Computed values

[r²SCAN+U] Cu5FeGa6O13 (P-6m2, No. 187): density = 6.03 g/cm³, energy above competing phases = 48 meV/atom
[HSE06, with r²SCAN's spin-orbit correction] InGa3N4 (Cm, No. 8): calculated band gap in the cell = 2.28 eV; vs expt.: InGa3N4 (alloy, P63mc): band gap = 2.55 eV (film, 105 nm, 295 K, optical transmission)
[r²SCAN+rVV10] Cr4Sb2P3 (Pm, No. 6): formation energy = -0.39 eV/atom
[r²SCAN+rVV10] CaCd7Al4As4S8 (R3m, No. 160): volume = 24.4 Å³/atom
[r²SCAN] Y6Co13Cu5 (R-3m, No. 166): shear modulus = 33 GPa, Young's modulus = 90 GPa
[r²SCAN+rVV10] FeCoRhSbAs4 (P1): density = 7.98 g/cm³, energy above competing phases = 86 meV/atom, cohesive energy = 4.13 eV/atom, states at Fermi level = 0.17 per eV per atom
[r²SCAN] Ag2ZnRuO4 (C2/c, No. 15) (remark: the magnetic order is undecided): net magnetic moment = 0.25 μB/atom
[r²SCAN] CaLa (R-3m), no spin: volume = 39.9 Å³/atom
[r²SCAN] HfTi5Cr6Ge6(120) slab (Amm2, No. 38): surface energy = 1.92 J/m2
[PBEsol+DMFT at 600 K with a fixed double counting, paramagnetic] ScFe (I4/mcm, No. 140), double counting: fixed, bands: pbesol, kelvin: 600: paramagnet's gap by DMFT = 0.0 eV, mass enhancement by DMFT = 2.00, electronic heat capacity coefficient γ by DMFT, per formula unit = 14.4 mJ/(mol K²), paramagnet's largest lasting local moment along one axis by DMFT = 1.56 μB, largest instantaneous local moment along one axis by DMFT = 2.26 μB
[r²SCAN+U] SrTi3O4 (P-3m1): formation energy = -2.52 eV/atom
[r²SCAN] CrNiSi2 (R3, No. 146): volume = 11.6 Å³/atom
[HSE] B3 magnesium telluride: calculated band gap = 3.33 eV; vs expt.: band gap = 3.5 eV (quoted in the Experimental column of Table 1)
[rev-vdW-DF2] GeAs2S (R3m, No. 160): volume = 21.9 Å³/atom
[r²SCAN] Ba3IrO6 (R-3): calculated least direct gap = 0.81 eV
[r²SCAN] full-Heusler Ru2VSi (remark: the magnetic order is undecided): largest atomic moment = 0.94 μB, magnetisation = 0.00 T, size of the spin polarisation at Fermi level = 0.00 %, lead of parallel spins over the best other order = -3 meV per magnetic atom
[r²SCAN] Ge2IrO6 (P-3m1, No. 164) (remark: the magnetic order is undecided): net magnetic moment = 0.11 μB/atom
[diffusion Monte Carlo on cohesion (with LDA's fixed nodes)] AlSi2C2N (Cmc2_1, No. 36): cohesive energy by diffusion Monte Carlo = 6.21 eV per atom
[r²SCAN+rVV10] Sc2Ge2Te5 (Pm, No. 6): formation energy = -0.78 eV/atom
[r²SCAN] platinum(III) oxide (Cm, No. 8): density = 12.88 g/cm³, energy above competing phases = 55 meV/atom, cohesive energy = 4.51 eV/atom, states at Fermi level = 0.16 per eV per atom
[HSE] MgMn2Se3 (P6_3/mcm, No. 193): calculated band gap = 2.60 eV
[r²SCAN+U] manganese(III) fluoride (C2/c, No. 15): largest atomic moment = 3.31 μB, magnetisation = 0.92 T, lead of parallel spins over the best other order = 8 meV per magnetic atom; vs expt.: ordered moment = 4 μB (monoclinic, for Mn, 4.2 K)
[r²SCAN] CuIn2Si2N5 (Pbcm, No. 57): volume = 12.8 Å³/atom
[r²SCAN+U, by a search for non-collinear orders] Fe3Rh7O15 (P6_3/mcm, No. 193): net moment with spins free to turn = 0.00 μB per formula unit
[r²SCAN+DMFT at 600 K with a fixed double counting, paramagnetic] Co2PtCu2 (Pmma, No. 51): paramagnet's gap by DMFT = 0.0 eV, largest instantaneous local moment along one axis by DMFT = 1.61 μB, paramagnet's largest lasting local moment along one axis by DMFT = 0.83 μB
[r²SCAN+U] Ba2LaWO6 (P2_1/c, No. 14): shear modulus = 44 GPa, Young's modulus = 118 GPa
[r²SCAN] Cu2Au4O3 (C2) (remark: the magnetic order is undecided): largest atomic moment = 0.92 μB, magnetisation = 0.00 T, size of the spin polarisation at Fermi level = 0.00 %, lead of parallel spins over the best other order = -35 meV per magnetic atom
[r²SCAN] Ta4Si (P4/mcc, No. 124): net magnetic moment = 0.00 μB/atom
[r²SCAN] Mn3TaN4 (P-43m, No. 215): shear modulus = 54 GPa, Young's modulus = 142 GPa
[r²SCAN+U+rVV10] Cs3MnCl5(110) slab (I4/mcm, No. 140): surface energy = 0.28 J/m2
[r²SCAN] GaTiN (P4/mmm, No. 123): net magnetic moment = 0.00 μB/atom
[r²SCAN] Y2GeAs2 (P3m1, No. 156): bulk modulus = 73 GPa